At the r2SCAN+rVV10 level, spinel ZnCr2S4 (space group Fd-3m) shows a largest spin moment on one atom of 2.767 μB.
According to PBE, cubic perovskite KNiF3 (space group Pm-3m) has a largest spin moment on one atom of 1.568 μB. In the lab, it shows an ordered moment of 1.9 μB (perovskite, for Ni, neutron diffraction).
According to HSE03, a sheet of CrPS4 (space group C2/m) (2 layers) has a largest spin moment on one atom of 3.064 μB.
According to PW91, NiSnBr₆ (space group R3) has a largest spin moment on one atom of 1.389 μB.
At the PBEsol level, Mg2VBr6 (space group P-31m) shows a largest spin moment on one atom of 2.585 μB.
At the revPBE+D3(BJ) level, a neutral Zn vacancy in NaZnAs (space group P4/nmm) (24-atom cell) shows a largest spin moment on one atom of 0.000 μB.
According to PBE, a neutral S vacancy in a sheet of TiSSe (36-atom cell) has a largest spin moment on one atom of 0.075 μB.
According to RPBE, neutral titanium on the strontium site (Ti_Sr) in tausonite (SrTiO₃) (40-atom cell) has a largest spin moment on one atom of 1.381 μB.
According to PBE, hafnium-site vanadium (site 1 of 2) in ordered Hf₀.₇₅Zr₀.₂₅O₂ (space group Pmm2) (1 in 6) has a largest spin moment on one atom of 1.037 μB.
According to r2SCANh, neutral magnesium on the iodine site (Mg_I) in CdI2-type MgI₂ (space group P3̄m1) (27-atom cell) has a largest spin moment on one atom of 0.038 μB.
At the r2SCAN+D4 level, iodine-site selenium (Se_I) (site 1 of 2) in 4H-CdI₂ (1 in 16) shows a largest spin moment on one atom of 0.285 μB.
At the HSE06 level, KMgNiO₆I (space group P312) shows a largest spin moment on one atom of 1.703 μB.
According to LDA, FeBr₃ (space group R3̄) has a largest spin moment on one atom of 3.741 μB. Measurements on it find an ordered moment of 4.9 μB (single crystal, for Fe, 4.8 K, single-crystal neutron diffraction).
At the LDA level, S substituting for Cl in B2 KCl (space group Pm-3m) (1 in 16) (remark: doubtful: differences from other cells or methods may come from unequal k-meshes, smearings or other settings) shows a largest spin moment on one atom of 0.855 μB.
According to PBE, tantalum-site molybdenum (Mo_Ta) in ordered LiTa₀.₅Nb₀.₅O₃ (space group R3) (1 in 4) (remark: doubtful) has a largest spin moment on one atom of 0.668 μB.
At the PBEsol level, NiCu (space group P-6m2) (remark: doubtful) shows a largest spin moment on one atom of 0.135 μB.
According to r2SCAN, Ca substituting for Y in a sheet of YInSSe2 (25% Ca) has a largest spin moment on one atom of 0.068 μB.
According to LDA, Rh₂CoNiTi₂Al₂ (space group Cmmm) (remark: doubtful) has a largest spin moment on one atom of 0.001 μB.
According to r2SCAN+rVV10, a 2D sheet of VSn₂S₆ (space group C2/m) (2 layers) has a largest spin moment on one atom of 1.171 μB.
At the r2SCAN+D3(BJ)-ATM level, Ca₁₆SCl₃₁ (space group R3m) shows a largest spin moment on one atom of 0.650 μB.
At the PBE level, a SrFe₂As₂(101) slab (space group I4/mmm) (3.8 Å film) shows a largest spin moment on one atom of 1.970 μB.
According to r2SCAN, Sr3MgIrO6 (space group R-3c) has a largest spin moment on one atom of 0.441 μB.
At the PBEsol level, a Li₂VAlO₄(100) slab (space group Pmmn) (6.0 Å film) shows a largest spin moment on one atom of 1.382 μB.
According to PBEsol, a sheet of MnBiSbTe4 has a largest spin moment on one atom of 4.130 μB.